DFT results

Task: estimate the PET-OMat-S (machine-learned potential) result for PbWO4 (I41/a) (cell parameters taken from CaWO4) (remark: without LO-TO splitting).
Answer: highest-frequency Γ mode without LO–TO splitting 883 cm^-1
As measured, unstrained PbWO4 (scheelite, I41/a) has a highest zone-centre phonon of 906 cm⁻¹ (300 K, Raman scattering).

Task: estimate the mBEEF result for Na3Ba3P2Sb (P-62m) (remark: doubtful: the cell isn't fully relaxed).
Answer: mean atomic volume 30.5 Å³/atom

Q: What does r2SCAN+SOC give for HfAuCu4 (F-43m) (under biaxial strain of -1% in the (001) plane)?
A: The DOS within ~0.2 eV of E_F is 0.500 states/eV per atom, the total energy per atom referenced to zero strain is 2.471 meV atom⁻¹ and the mean in-plane stress (negative in compression) is -2.972 GPa.

Q: What does MACE-MPA-0 (machine-learned potential) give for Zn2OSe (P3m1) (at 1 GPa) (remark: without LO-TO splitting)?
A: The highest-frequency Γ mode without LO–TO splitting is 436 cm^-1.

Task: estimate the PET-OMAD-S (machine-learned potential) result for SnSiGe5C (Cm).
Answer: mean atomic volume 20.3 Å³/atom

Q: What does hybrid DFT (HSE06) give for MgZn2Ir (Fm-3m) (remark: doubtful: it includes the strain energy of another functional's geometry)?
A: The heat of formation is -0.30 eV atom⁻¹.

Task: estimate the DFT (r2SCAN) result for MnSe (R-3m).
Answer: mean atomic volume 19.9 Å³/atom
Measurements on MnSe (P63mc) find a volume of 24.70 Å³/atom (diffraction).

Task: estimate the hybrid DFT (HSE06) result for RbBaSrO6I (R3).
Answer: theoretical E_g (direct) 3.870 eV

Q: What does r2SCAN+D3(BJ) give for ZrSnSe4 (P-1)?
A: The unit-cell parameter a is 3.793 angstrom, the unit cell dimension b is 6.683 angstrom, the cell parameter along the c axis is 7.212 angstrom, the crystal density is 5.566 g/cm³, the mean nearest-neighbor separation is 2.690 angstrom and the average distance from Zr to its 6 nearest neighbors is 2.704 angstrom.

Task: estimate the DFT-PBEsol result for Sc2Co3Ga (R-3m) (-0.5% uniaxial strain along [1-100]).
Answer: DOS within ~0.2 eV of E_F 1.234 states/eV per atom, total energy per atom referenced to zero strain 0.229 meV atom⁻¹ and axial stress under uniaxial loading (tensile positive) -1.003 GPa

Task: estimate the DFT-PBEsol result for KLiSe (P4/nmm).
Answer: unit-cell parameter a 4.458 angstrom, cell parameter along the c axis 7.187 angstrom, crystal density 2.907 g/cm³ and mean nearest-neighbor separation 2.855 angstrom
Measurements on KLiSe (P4/nmm) find a = 4.517, c = 7.241 Å (diffraction).

Task: estimate the DFT (r2SCAN) result for HfZr3Ru4Sb4 (P-43m).
Answer: crystal density 8.891 g/cm³, mean nearest-neighbor separation 2.727 angstrom, unit-cell parameter a 6.307 angstrom, average distance from Hf to its 4 nearest neighbors 2.719 angstrom and average distance from Zr to its 4 nearest neighbors 2.735 angstrom

Task: estimate the SevenNet-l3i5 (machine-learned potential) result for Zn2SnSiAs3P (P1).
Answer: heat of formation -0.22 eV atom⁻¹

Q: What does LDA+SOC give for Sn2CGe (P63mc)?
A: The DOS within ~0.2 eV of E_F is 0.204 states/eV per atom.

Task: estimate the DFT (r2SCAN) result for Ga2B2AsP3 (Pm).
Answer: mean atomic volume 16.2 Å³/atom

Task: estimate the HLE16 result for CaSc2SnO6 (R3) (remark: doubtful).
Answer: directional harmonic mean hole mass ⟨1/m_h*⟩⁻¹ 3.784 m_e